DFT results

Ca2CuO3 (Immm), +1% uniaxial strain along [001] / DFT-HSE06 (remark: without LO-TO splitting) / top optical phonon 663 cm-1; vs observed: unstrained Ca2CuO3 (Immm): highest zone-centre phonon = 670 cm⁻¹ (powder, FTIR transmission)